| Formula | Symmetry | Functional | Result | experiment |
|---|---|---|---|---|
| Li2CdCl4 | C2, #5 | r2SCAN+rVV10 | theoretical least direct gap 4.71 eV | - |
| MgAuIn | P-62m, #189 | r2SCAN | shear modulus 25.9 GPa; Young's modulus 70 GPa | - |
| As2S3 | Cm | r2SCAN+rVV10 | volume 25.8 Å³/atom | As2S3 (P21/c): volume = 23.14 Å³/atom (diffraction) |
| Rb2MgBeF6 | Fm-3m, #225 | HSE06 | theoretical band gap 9.76 eV | - |
| AlVN2 | R-3m, #166 | r2SCAN | formation energy -1.30 eV/atom | - |
| LaCr2Ge2 | I4/mmm, #139 | PBE | net magnetic moment 0.00 μB/atom | - |
| Cs3Bi2Cl6F3 | P-3m1 | r2SCAN+rVV10 | volume 28.2 Å³/atom | - |
| Y2Al3Si2 | C2/m, #12 | PBE | net magnetic moment 0.00 μB/atom | - |
| Sr2CaWO6 | R3m, #160 | r2SCAN | net magnetic moment 0.00 μB/atom | - |
| Ba2CaB6O12 | R-3m, #166 | r2SCAN | net magnetic moment 0.00 μB/atom | - |
| Na6MnTe4 | P63mc, #186 | r2SCAN | net magnetic moment 0.00 μB/atom | - |
| Si2O3(OH)2 | C2, #5 | DD-r2SCANH | theoretical band gap 10.58 eV | - |
| Tl2HgO2 | C2/m, #12 | HSE06 with spin-orbit coupling | theoretical band gap 1.64 eV | - |
| Cs2TiI6 | Fm-3m, #225 | r2SCAN+rVV10 | density 4.79 g/cm³; energy above competing phases -60 meV/atom; cohesive energy 3.02 eV/atom | - |
| FeF3 | Cmcm, #63 | r2SCAN | theoretical band gap 2.60 eV | - |
| Rb3(OH)3·2H2O | Cm, #8 | r2SCAN+rVV10 | net magnetic moment 0.00 μB/atom | - |